Compound  Symmetry  Case  measured  Functional  Remark  Result
orthorhombic Ti3V  Cmcm  -  -  r2SCAN  -  spin polarization of the current (negative for minority spin) 0.00 %; minimum plasma frequency over all directions 2.72 eV; largest principal value of the plasma frequency tensor 3.65 eV; ρ_0λ 14.6 10⁻¹⁶ Ω m²; resistivity–mean free path product along the most favorable axis 10.4 10⁻¹⁶ Ω m²; resistivity × electron MFP, worst axis 19.5 10⁻¹⁶ Ω m²
monoclinic AlGa3La3  C2/m  -  -  r2SCAN+rVV10, for the best-conducting or the mean polarisation  above a zero of ε1 at 0.64 eV that is too damped to count  lowest plasmon energy (best-conducting or mean polarization) 12.62 eV
rhombohedral MgNi4O8  R-3m  (0001) surface plane  -  r2SCAN+U  -  ionization potential 4.0 eV
spinel zinc iron oxide  -  -  volume = 10.74 Å³/atom (diffraction)  r2SCAN  -  V/N 11 A^3/atom